Calculated properties

## Tl2Zn3S4 (P-4m2)
DD-RSH-CAM with spin-orbit coupling results
computed VBM–CBM gap: 1.57 eV

## ThIrGe3 (Cmmm), (001)-oriented surface
r2SCAN+rVV10 results
E_vac − E_F: 3.11 eV

## SmPtSi3 (I4mm)
r²SCAN results
remark: 4f moments left out
magnetization M: 0.00 μB per atom

## BeUO4 (Cmcm)
r2SCAN+rVV10 results
calculated density: 7.24 g/cc
decomposition energy (negative if stable): 77 meV atom⁻¹
cohesive energy E_c: 6.64 eV atom⁻¹

## BiInF8 (P6222)
r2SCAN+rVV10 results
electron band mass: 0.85 m_e

## beta-zirconium chloronitride
HSE results
computed VBM–CBM gap: 2.74 eV
observed: band gap = 3.0 eV

## KNa2RhH4 (I4/m)
r²SCAN results
average volume per atom: 13.7 Å3/atom

## zinc-blende gallium monophosphide (F-43m)
HSE results
computed VBM–CBM gap: 2.25 eV
observed: band gap = 2.3 eV (p-type)